Task: estimate the r2SCAN+D3(BJ) result for a 2D slab of orthorhombic ordered ScSBr₀.₅I₀.₅ (space group Pmm2, No. 25) (1 layer).
Answer: calculated VBM–CBM gap 2.17 eV

Task: estimate the HISS result for tetragonal PdNi₄ (space group I4/mmm, No. 139).
Answer: calculated VBM–CBM gap 0.00 eV

Q: What does DFT-HSE06 give for the (101) tetragonal CaSnS₂ surface (space group P4/nmm, No. 129) (7.6 Å film)?
A: The calculated VBM–CBM gap is 2.09 eV.

Q: What does DFT-HSE06 give for trigonal NbW₄Mo (space group P3m1, No. 156)?
A: The calculated VBM–CBM gap is 0.00 eV.

Task: estimate the HISS result for the (010) orthorhombic VCoNi₂Si₅ surface (space group Imm2, No. 44) (7.6 Å film).
Answer: calculated VBM–CBM gap 0.00 eV

Task: estimate the B3PW91 result for Na2AlScTeSe3 (space group C2/m).
Answer: calculated VBM–CBM gap 1.78 eV

Task: estimate the DFT-HSE06 result for tetragonal SrCuAs (space group P4/nmm, No. 129).
Answer: calculated VBM–CBM gap 0.18 eV

Task: estimate the DFT-PBEsol result for the (100) surface of Mn3P (space group I-4) (8.8 Å film) (remark: doubtful).
Answer: calculated VBM–CBM gap 0.00 eV
Experiment gives bulk Mn3P (I-4) a band gap of 0 eV (a metal, no gap).